Computed values

According to PET-OMat-S (machine-learned potential), tetragonal CuBS2 (I-42d) has a mean lattice thermal conductivity at 300 K of 8.548 W/(m K), a lattice thermal conductivity across the c axis at 300 K of 8.123 W/(m K), a lattice thermal conductivity along the c axis at 300 K of 9.398 W/(m K) and a mean lattice thermal conductivity at 300 K with a single isotope of each element of 8.671 W/(m K).
At the DFT-r2SCAN level, rhombohedral ordered In0.5Al0.5N (R-3m) (under 6 GPa pressure) (remark: doubtful) shows a mean lattice thermal conductivity at 300 K of 17.60 W/(m K), a lattice thermal conductivity along the c axis at 300 K of 18.17 W/(m K) and a mean lattice thermal conductivity at 300 K with a single isotope of each element of 17.62 W/(m K).
According to DFT-r2SCAN, tetragonal magnesium cadmium zinc oxide Mg2CdZnO4 (P-4m2) (under 8 GPa pressure) has a mean lattice thermal conductivity at 300 K of 19.30 W/(m K), a lattice thermal conductivity across the c axis at 300 K of 25.27 W/(m K), a lattice thermal conductivity along the c axis at 300 K of 7.338 W/(m K) and a mean lattice thermal conductivity at 300 K with a single isotope of each element of 20.36 W/(m K).
At the PET-MAD-S 1.6+D3(BJ) (machine-learned potential) level, O1-NiO2 (P-3m1) shows a mean lattice thermal conductivity at 300 K of 232.2 W/(m K), a lattice thermal conductivity across the c axis at 300 K of 344.7 W/(m K), a lattice thermal conductivity along the c axis at 300 K of 7.230 W/(m K) and a mean lattice thermal conductivity at 300 K with a single isotope of each element of 276.1 W/(m K).
According to PET-MAD-S 1.6 (machine-learned potential), m-hafnium(IV) oxide (-1.2% [100] uniaxial strain) has a mean lattice thermal conductivity at 300 K of 12.79 W/(m K) and a mean lattice thermal conductivity at 300 K with a single isotope of each element of 12.84 W/(m K). In the lab, unstrained HfO2 (monoclinic, P21/c) shows a thermal conductivity of 1.67 W/(m K) (311 K).
At the PET-MAD-S 1.6+D3(BJ) (machine-learned potential) level, CdI2-type hafnium(IV) selenide (-1.5% [11-20] uniaxial strain) shows a mean lattice thermal conductivity at 300 K of 6.087 W/(m K), a lattice thermal conductivity across the c axis at 300 K of 8.364 W/(m K), a lattice thermal conductivity along the c axis at 300 K of 1.533 W/(m K) and a mean lattice thermal conductivity at 300 K with a single isotope of each element of 6.139 W/(m K).
At the DFT-r2SCAN level, zircon-type yttrium vanadate shows a mean lattice thermal conductivity at 300 K of 9.318 W/(m K), a lattice thermal conductivity across the c axis at 300 K of 8.212 W/(m K), a lattice thermal conductivity along the c axis at 300 K of 11.53 W/(m K) and a mean lattice thermal conductivity at 300 K with a single isotope of each element of 9.329 W/(m K). When it is measured, the thermal conductivity is 12.1 W/(m K) (along c, 295 K, quasi-one-dimensional flash method), the thermal conductivity is 8.9 W/(m K) (in the basal plane, 295 K, quasi-one-dimensional flash method) and the thermal conductivity is 9.5 W/(m K) (single crystal, along c, undoped, approximate literature average).
At the PET-OMat-S (machine-learned potential) level, hexagonal zinc telluride (P6_3mc) (+1.5% [11-20] uniaxial strain) shows a mean lattice thermal conductivity at 300 K of 11.80 W/(m K), a lattice thermal conductivity across the c axis at 300 K of 11.61 W/(m K), a lattice thermal conductivity along the c axis at 300 K of 12.19 W/(m K) and a mean lattice thermal conductivity at 300 K with a single isotope of each element of 12.16 W/(m K). In the lab, unstrained ZnTe (F-43m) shows a thermal conductivity of 0.18 W/(cm K) (300 K, lattice part) and a thermal conductivity of 18 W/(m K) (300 K). In the lab, unstrained ZnTe (cubic, F-43m) shows a thermal conductivity of 0.18 W/(cm K) (300 K).
At the PET-MAD-S 1.6 (machine-learned potential) level, tetragonal magnesium zinc oxide Mg5ZnO6 (P4/mmm) (under 6 GPa pressure) shows a mean lattice thermal conductivity at 300 K of 27.70 W/(m K), a lattice thermal conductivity across the c axis at 300 K of 31.24 W/(m K), a lattice thermal conductivity along the c axis at 300 K of 20.62 W/(m K) and a mean lattice thermal conductivity at 300 K with a single isotope of each element of 29.95 W/(m K).
At the DFT-PBEsol level, tetragonal MgGa2SiSb4 (I-42m) (remark: doubtful) shows a mean lattice thermal conductivity at 300 K of 10.51 W/(m K), a lattice thermal conductivity across the c axis at 300 K of 10.67 W/(m K) and a mean lattice thermal conductivity at 300 K with a single isotope of each element of 10.63 W/(m K).
At the PET-MAD-S 1.6 (machine-learned potential) level, orthorhombic calcium titanium oxide CaTi2O5 (Pmmn) shows a mean lattice thermal conductivity at 300 K of 6.178 W/(m K) and a mean lattice thermal conductivity at 300 K with a single isotope of each element of 6.221 W/(m K).
According to PET-OMat-S (machine-learned potential), monoclinic silver diphosphide (P2_1/c) (-1% biaxial strain parallel to (100)) has a mean lattice thermal conductivity at 300 K of 0.957 W/(m K) and a mean lattice thermal conductivity at 300 K with a single isotope of each element of 0.957 W/(m K). Measurements on unstrained AgP2 (P21/c) find a thermal conductivity of 1.2 W/(m K) (polycrystal, 295 K, less the electrons' part, lattice part of the measured thermal conductivity).
According to DFT-r2SCAN, tetragonal magnesium zinc oxide Mg4Zn3O7 (I4/mmm) has a mean lattice thermal conductivity at 300 K of 11.71 W/(m K), a lattice thermal conductivity across the c axis at 300 K of 13.43 W/(m K) and a mean lattice thermal conductivity at 300 K with a single isotope of each element of 11.98 W/(m K).
According to PET-OMAD-S (machine-learned potential), spinel magnesium orthogermanate (+1.2% [001] uniaxial strain) has a mean lattice thermal conductivity at 300 K of 29.64 W/(m K), a lattice thermal conductivity across the c axis at 300 K of 30.31 W/(m K), a lattice thermal conductivity along the c axis at 300 K of 28.32 W/(m K) and a mean lattice thermal conductivity at 300 K with a single isotope of each element of 30.92 W/(m K).
At the DFT-r2SCAN level, LiSr2AgO4 (P4/mmm) shows a mean lattice thermal conductivity at 300 K of 5.637 W/(m K), a lattice thermal conductivity across the c axis at 300 K of 5.375 W/(m K), a lattice thermal conductivity along the c axis at 300 K of 6.162 W/(m K) and a mean lattice thermal conductivity at 300 K with a single isotope of each element of 5.701 W/(m K).
At the PET-MAD-S 1.6 (machine-learned potential) level, Mg2ZnAs2 (P3m1) shows a mean lattice thermal conductivity at 300 K of 1.777 W/(m K), a lattice thermal conductivity across the c axis at 300 K of 2.086 W/(m K), a lattice thermal conductivity along the c axis at 300 K of 1.159 W/(m K) and a mean lattice thermal conductivity at 300 K with a single isotope of each element of 1.794 W/(m K).
At the DFT-PBEsol level, ScCu3Ga2O6 (P-3m1) (remark: doubtful) shows a mean lattice thermal conductivity at 300 K of 13.49 W/(m K), a lattice thermal conductivity across the c axis at 300 K of 11.12 W/(m K) and a mean lattice thermal conductivity at 300 K with a single isotope of each element of 13.68 W/(m K).
At the PET-OMat-S (machine-learned potential) level, CaF2 (Fm-3m) (+1% biaxial strain in the (110) plane) shows a mean lattice thermal conductivity at 300 K of 6.067 W/(m K) and a mean lattice thermal conductivity at 300 K with a single isotope of each element of 6.086 W/(m K). As measured, unstrained CaF2 (fluorite, Fm-3m) has a thermal conductivity of 9.7 W/(m K) (300 K).
According to PET-MAD-S 1.6 (machine-learned potential), trigonal potassium rubidium niobium oxide KRb2Nb3O9 (P3m1) has a mean lattice thermal conductivity at 300 K of 6.191 W/(m K), a lattice thermal conductivity across the c axis at 300 K of 6.623 W/(m K), a lattice thermal conductivity along the c axis at 300 K of 5.325 W/(m K) and a mean lattice thermal conductivity at 300 K with a single isotope of each element of 6.214 W/(m K).
At the PET-MAD-S 1.6+D3(BJ) (machine-learned potential) level, rhombohedral ordered Cd0.4Hg0.6S (R3m) shows a mean lattice thermal conductivity at 300 K of 0.774 W/(m K), a lattice thermal conductivity across the c axis at 300 K of 0.918 W/(m K) and a mean lattice thermal conductivity at 300 K with a single isotope of each element of 0.779 W/(m K).
According to PET-OMat-S (machine-learned potential), orthorhombic Ga3AlAsP3 (Pmm2) has a mean lattice thermal conductivity at 300 K of 36.68 W/(m K) and a mean lattice thermal conductivity at 300 K with a single isotope of each element of 37.61 W/(m K).
According to PET-MAD-S 1.6 (machine-learned potential), monoclinic barium copper bismuth selenide BaCuBiSe3 (P2_1/m) (remark: doubtful) has a mean lattice thermal conductivity at 300 K of 0.913 W/(m K) and a mean lattice thermal conductivity at 300 K with a single isotope of each element of 0.914 W/(m K).
At the PET-OMat-S (machine-learned potential) level, hexagonal NaGeN (P6_3mc) shows a mean lattice thermal conductivity at 300 K of 14.56 W/(m K), a lattice thermal conductivity across the c axis at 300 K of 20.16 W/(m K), a lattice thermal conductivity along the c axis at 300 K of 3.371 W/(m K) and a mean lattice thermal conductivity at 300 K with a single isotope of each element of 15.88 W/(m K).
At the PET-OMat-S (machine-learned potential) level, delafossite silver aluminium oxide (R-3m) (under 6 GPa pressure) shows a mean lattice thermal conductivity at 300 K of 47.24 W/(m K), a lattice thermal conductivity across the c axis at 300 K of 50.94 W/(m K), a lattice thermal conductivity along the c axis at 300 K of 39.84 W/(m K) and a mean lattice thermal conductivity at 300 K with a single isotope of each element of 47.93 W/(m K).
At the PET-MAD-S 1.6 (machine-learned potential) level, rhombohedral ordered In0.5Ga1.5O3 (R-3) shows a mean lattice thermal conductivity at 300 K of 5.593 W/(m K), a lattice thermal conductivity across the c axis at 300 K of 5.782 W/(m K), a lattice thermal conductivity along the c axis at 300 K of 5.216 W/(m K) and a mean lattice thermal conductivity at 300 K with a single isotope of each element of 5.606 W/(m K).
At the DFT-PBEsol level, PbGe3Si8 (P3m1) (remark: doubtful; metallic, and in good metals electrons carry most of the heat; the lattice part leaves out scattering by electrons, so may be too high) shows a mean lattice thermal conductivity at 300 K of 15.87 W/(m K), a lattice thermal conductivity across the c axis at 300 K of 21.48 W/(m K) and a lattice thermal conductivity along the c axis at 300 K of 4.640 W/(m K).
According to PET-OMat-S (machine-learned potential), tetragonal sodium magnesium phosphide NaMgP (P4/nmm) has a mean lattice thermal conductivity at 300 K of 2.060 W/(m K), a lattice thermal conductivity across the c axis at 300 K of 2.423 W/(m K), a lattice thermal conductivity along the c axis at 300 K of 1.333 W/(m K) and a mean lattice thermal conductivity at 300 K with a single isotope of each element of 2.082 W/(m K).
At the PET-MAD-S 1.6 (machine-learned potential) level, tetragonal beryllium telluride (P4_2/mnm) shows a mean lattice thermal conductivity at 300 K of 21.83 W/(m K), a lattice thermal conductivity across the c axis at 300 K of 17.71 W/(m K), a lattice thermal conductivity along the c axis at 300 K of 30.07 W/(m K) and a mean lattice thermal conductivity at 300 K with a single isotope of each element of 25.76 W/(m K).
At the rev-vdW-DF2 level, trigonal HfSeS (P-3m1) (periodic 4/4 multilayer) shows a mean lattice thermal conductivity at 300 K of 7.633 W/(m K), a lattice thermal conductivity across the c axis at 300 K of 10.78 W/(m K), a lattice thermal conductivity along the c axis at 300 K of 1.330 W/(m K) and a mean lattice thermal conductivity at 300 K with a single isotope of each element of 7.713 W/(m K).
According to DFT-r2SCAN, monoclinic ordered Mg0.5Zn0.5O (C2/m) (under 10 GPa pressure) has a mean lattice thermal conductivity at 300 K of 14.94 W/(m K) and a mean lattice thermal conductivity at 300 K with a single isotope of each element of 15.33 W/(m K).
At the PET-MAD-S 1.6 (machine-learned potential) level, defect chalcopyrite cadmium indium telluride (I-4) (under 1 GPa pressure) shows a mean lattice thermal conductivity at 300 K of 2.880 W/(m K), a lattice thermal conductivity across the c axis at 300 K of 2.763 W/(m K), a lattice thermal conductivity along the c axis at 300 K of 3.114 W/(m K) and a mean lattice thermal conductivity at 300 K with a single isotope of each element of 2.916 W/(m K). In the lab, CdIn2Te4 (I-4) at ambient pressure shows a thermal conductivity of 1.2 W/(m K) (300 K).
At the DFT-PBEsol level, rhombohedral Hg5SSe2Te2 (R3m) (remark: doubtful) shows a mean lattice thermal conductivity at 300 K of 0.633 W/(m K), a lattice thermal conductivity across the c axis at 300 K of 0.681 W/(m K), a lattice thermal conductivity along the c axis at 300 K of 0.537 W/(m K) and a mean lattice thermal conductivity at 300 K with a single isotope of each element of 0.634 W/(m K).